Computed values

Task: estimate the LDA result for an isolated sheet of SnSb₂Te₄ (remark: without LO-TO splitting).
Answer: highest phonon wavenumber at q = 0 (without LO–TO splitting) 173 cm-1

Q: What does GGA-PBE give for ordered W₀.₅Mo₀.₅N [P-6m2, No. 187] (remark: without LO-TO splitting)?
A: The highest phonon wavenumber at q = 0 (without LO–TO splitting) is 497 cm-1.

Task: estimate the RPBE result for Sn2GeSi [P3m1] (at 1.5 GPa) (remark: without LO-TO splitting).
Answer: highest phonon wavenumber at q = 0 (without LO–TO splitting) 330 cm-1

Task: estimate the TPSS result for rocksalt indium mononitride (at 6 GPa) (remark: without LO-TO splitting).
Answer: highest phonon wavenumber at q = 0 (without LO–TO splitting) 320 cm-1
In the lab, InN (F-43m) shows a highest zone-centre phonon of 457 cm⁻¹ (film, Raman scattering).

Q: What does GGA-PBEsol give for Pb₃La₅Cl [P6₃/mcm, No. 193] (remark: without LO-TO splitting)?
A: The highest phonon wavenumber at q = 0 (without LO–TO splitting) is 211 cm-1.

Task: estimate the PET-OMat-S (machine-learned potential) result for Co5Ag6Ni [P3m1] (remark: without LO-TO splitting).
Answer: highest phonon wavenumber at q = 0 (without LO–TO splitting) 266 cm-1

Task: estimate the r²SCAN result for titanium monosilicide [Cmmm, No. 65] (remark: without LO-TO splitting).
Answer: highest phonon wavenumber at q = 0 (without LO–TO splitting) 366 cm-1

Q: What does GFN1-xTB (tight binding) give for diamond cubic elemental silicon (remark: without LO-TO splitting)?
A: The highest phonon wavenumber at q = 0 (without LO–TO splitting) is 440 cm-1.
When it is measured, the highest zone-centre phonon is 520 cm⁻¹ (diamond cubic, single crystal, micro-Raman).

Q: What does SCAN give for rock-salt ZnS [Fm-3m] (remark: doubtful; without LO-TO splitting)?
A: The highest phonon wavenumber at q = 0 (without LO–TO splitting) is 143 cm-1.
As measured, ZnS (F-43m) has a highest zone-centre phonon of 276.9 cm⁻¹ (inelastic neutron scattering at room temperature).

Q: What does MACE-MPA-0 (machine-learned potential) give for Ru₃MoLi₄P₄ [Amm2, No. 38] (remark: without LO-TO splitting)?
A: The highest phonon wavenumber at q = 0 (without LO–TO splitting) is 425 cm-1.

Q: What does GGA-PBEsol give for tetragonal caesium superoxide (remark: without LO-TO splitting)?
A: The highest phonon wavenumber at q = 0 (without LO–TO splitting) is 1189 cm-1.
As measured, it has a highest zone-centre phonon of 1137 cm⁻¹ (300 K, Raman).

Task: estimate the SevenNet-0 (machine-learned potential) result for NiFeF₄ [Cmmm, No. 65] (remark: without LO-TO splitting).
Answer: highest phonon wavenumber at q = 0 (without LO–TO splitting) 488 cm-1

Task: estimate the CHGNet 0.3.0+D3(BJ) (machine-learned potential) result for SiBr3 [C2/m] (+1.12% shear strain between [100] and [010]) (remark: without LO-TO splitting).
Answer: highest phonon wavenumber at q = 0 (without LO–TO splitting) 433 cm-1

Q: What does PET-OMat-S+D3(BJ) (machine-learned potential) give for NbBiCl₈ [C2/m, No. 12] (remark: without LO-TO splitting)?
A: The highest phonon wavenumber at q = 0 (without LO–TO splitting) is 372 cm-1.

Task: estimate the MACE-MPA-0 (machine-learned potential) result for MgPbLi₂AsPO₈ [P3, No. 143] (remark: without LO-TO splitting).
Answer: highest phonon wavenumber at q = 0 (without LO–TO splitting) 977 cm-1

Q: What does GGA-PBE give for InLi₂La [Fm-3m, No. 225] (at 2 GPa) (remark: without LO-TO splitting)?
A: The highest phonon wavenumber at q = 0 (without LO–TO splitting) is 351 cm-1.

Q: What does PBE+D3(BJ) give for Al₂NP [R3m, No. 160] (-2% biaxial strain in the (0001) plane) (remark: without LO-TO splitting)?
A: The highest phonon wavenumber at q = 0 (without LO–TO splitting) is 654 cm-1.

Q: What does PET-OMAD-S (machine-learned potential) give for fluorite-type PtAl2 [Fm-3m] (+2% biaxial strain in the (001) plane) (remark: without LO-TO splitting)?
A: The highest phonon wavenumber at q = 0 (without LO–TO splitting) is 310 cm-1.

Q: What does SevenNet-0 (machine-learned potential) give for CaIn2SiGe [I4mm] (remark: without LO-TO splitting)?
A: The highest phonon wavenumber at q = 0 (without LO–TO splitting) is 267 cm-1.

Q: What does optB88-vdW give for ordered AlSe₀.₅S₀.₅ [R3m, No. 160] (remark: without LO-TO splitting)?
A: The highest phonon wavenumber at q = 0 (without LO–TO splitting) is 471 cm-1.

Task: estimate the RPBE result for a sheet of GeSe (on the lattice of SnSe) (remark: without LO-TO splitting).
Answer: highest phonon wavenumber at q = 0 (without LO–TO splitting) 234 cm-1

Task: estimate the GGA-PBEsol result for Ni₂ThGe₂ [I4/mmm, No. 139] (+0.75% biaxial strain in the (001) plane) (remark: without LO-TO splitting).
Answer: highest phonon wavenumber at q = 0 (without LO–TO splitting) 254 cm-1

Q: What does LDA give for an isolated sheet of ScSbSe₂Te (remark: without LO-TO splitting)?
A: The highest phonon wavenumber at q = 0 (without LO–TO splitting) is 260 cm-1.

Q: What does CHGNet 0.3.0 (machine-learned potential) give for B1 yttrium monoarsenide (-2.25% uniaxial strain along [001]) (remark: without LO-TO splitting)?
A: The highest phonon wavenumber at q = 0 (without LO–TO splitting) is 138 cm-1.

Q: What does PET-MAD-S 1.6+D3(BJ) (machine-learned potential) give for As₄SSe₃I₄ [Pm, No. 6] (remark: without LO-TO splitting)?
A: The highest phonon wavenumber at q = 0 (without LO–TO splitting) is 355 cm-1.

Q: What does GFN1-xTB (tight binding) give for In₆P₅As [C222, No. 21] (-1.6% biaxial strain in the (001) plane) (remark: without LO-TO splitting)?
A: The highest phonon wavenumber at q = 0 (without LO–TO splitting) is 351 cm-1.

Task: estimate the LDA result for Hg₂ZnCdTe₄ [P-42m, No. 111] (+3% uniaxial strain along [001], other dimensions held) (remark: without LO-TO splitting).
Answer: highest phonon wavenumber at q = 0 (without LO–TO splitting) 164 cm-1

Task: estimate the MACE-MPA-0 (machine-learned potential) result for IrCo₂ [I4/mmm, No. 139] (remark: not the ground state; without LO-TO splitting).
Answer: highest phonon wavenumber at q = 0 (without LO–TO splitting) 230 cm-1

Q: What does PET-OMAD-S (machine-learned potential) give for Ta₃Si₅C₈ [P-4, No. 81] (remark: without LO-TO splitting)?
A: The highest phonon wavenumber at q = 0 (without LO–TO splitting) is 794 cm-1.

Q: What does GFN1-xTB (tight binding) give for MoWS₂Se₂ [P-6m2, No. 187] (+3.6% biaxial strain in the (0001) plane) (remark: without LO-TO splitting)?
A: The highest phonon wavenumber at q = 0 (without LO–TO splitting) is 377 cm-1.

Task: estimate the MACE-MPA-0 (machine-learned potential) result for ordered Ta₀.₂₅Nb₀.₇₅P [Imm2, No. 44] (remark: without LO-TO splitting).
Answer: highest phonon wavenumber at q = 0 (without LO–TO splitting) 254 cm-1

Q: What does GGA-PBE give for cubic boron monophosphide (remark: without LO-TO splitting)?
A: The highest phonon wavenumber at q = 0 (without LO–TO splitting) is 801 cm-1.
In experiments on it, the highest zone-centre phonon is 794 cm⁻¹ (zinc blende, 300 K, Raman scattering).